1. Hf4MnN2 (Cmcm): r²SCAN atomic volume 14.7 A^3/atom
2. PbSb2O6-type CaSb2O6 (P-31m): GGA-PBEsol mass per unit volume 5.23 g cm⁻³, formation energy ΔEcp relative to the most competing phases -85 meV atom⁻¹
3. Cu2CdO4 (I41/a), (110) surface: r2SCAN+U (remark: may be polar) surface energy σ 1.47 J m⁻²
4. ZrSnSe4 (Imm2), (013) surface: r2SCAN+rVV10 surface energy σ 0.30 J m⁻²
5. LaHgAl (C2/m): r²SCAN magnetization M 0.00 μB per atom
6. BaRh2Si2 (P21/c): r²SCAN mass per unit volume 6.49 g cm⁻³, formation energy ΔEcp relative to the most competing phases -111 meV atom⁻¹, E_coh 5.41 eV atom⁻¹, DOS(EF) 0.32 per eV per atom
7. Ag2GeTe2Se (Cmc21): r2SCAN+rVV10 G-modulus 13 GPa, E 35 GPa
8. tetragonal Cu2S, temperature: 600, bands: hse06, carriers: electrons, doping: 19: perturbation theory (r2SCAN) high-frequency dielectric constant used as input to AMSET 11.7
9. SmRuGe (P4/nmm): r²SCAN atomic volume 20.6 A^3/atom [experiment: SmRuGe (Pnma): volume = 19.11 Å³/atom (diffraction)]
10. Sc4TaN5 (C2/m): r²SCAN ρph(300 K) along the best-conducting direction (r2SCAN) 15.91 μΩ cm, r2SCAN electrical resistivity anisotropy ratio (max/min) 1.32, phonon contribution to the resistivity at 77 K (Ziman formula, r2SCAN meta-GGA) 2.10 μΩ cm, temperature coefficient of resistivity (TCR) due to electron-phonon scattering at 300 K, calculated with r2SCAN 0.441 % per K, r2SCAN Drude scattering time τ at 300 K 10.3 fs, plasma energy ħω_p (r2SCAN) 5.00 eV
11. P2S3 (Pnma), (201) surface: r2SCAN+rVV10 (remark: perhaps lowered by a distortion) surface energy σ 0.18 J m⁻²
12. Sc4TiN5 (C2/m), spin-orbit: if heavy: r²SCAN phonon-limited resistivity at 300 K along the most conductive direction (r2SCAN, with any spin-orbit correction) 16.79 μΩ cm, resistivity anisotropy ρ_max/ρ_min (r2SCAN, with any spin-orbit correction) 1.35, phonon-limited resistivity at 77 K from the Ziman formula (r2SCAN, including any spin-orbit correction) 0.87 μΩ cm, phonon-limited TCR at 300 K (r2SCAN, including any SOC correction) 0.501 % per K, electron Drude lifetime τD at T = 300 K from r2SCAN, with spin–orbit correction if any 17.2 fs, unscreened free-carrier plasma energy (r2SCAN meta-GGA, any SOC correction included) 3.91 eV
13. chalcopyrite CuAlSe2: Boltzmann equation in r2SCAN wave-like tunneling fraction of the lattice thermal conductivity at 300 K from the Boltzmann transport equation with r2SCAN 1.96 %, highest-to-lowest directional ratio of lattice thermal conductivity κl at 300 K obtained by solving the BTE with r2SCAN force constants 1.09, κ_lat along the lowest-conductivity axis (T = 300 K, BTE, r²SCAN) 5.56 W/(m K), mean relative phonon linewidth at 300 K (r2SCAN) 1.7 %, avg. lattice thermal conductivity (LTC) at 300 K with the r2SCAN meta-GGA 5.72 W/(m K)
14. Cu2ZnSnSeS3 (Cm): r²SCAN lattice thermal conductivity along the a axis at 300 K from the Boltzmann transport equation with r2SCAN 8.83 W/(m K), lattice thermal conductivity along the b axis at 300 K (BTE, r2SCAN) 7.58 W/(m K), κph ∥ c (300 K, BTE, r2SCAN) 7.96 W/(m K), phonon mean free path at which the normalized cumulative κL reaches 0.5 (BTE with r2SCAN, T = 300 K) 219.4 nm, direction-averaged phonon thermal conductivity of the isotopically pure crystal at 300 K from the Boltzmann transport equation with r2SCAN 8.01 W/(m K), Γ_4ph/Γ_total of heat-carrying phonons at 300 K (r2SCAN, BTE) 15.2 %
15. fcc Co: r2SCAN, with independent particles extinction coefficient k of the film at 365 nm 3.49, index of refraction of the film at 365 nm 2.34
16. CuGa3As2Te2 (P-4m2): HSE maximum directional lattice thermal conductivity κ_lat at T = 300 K (BTE with HSE06 force constants) 13.65 W/(m K)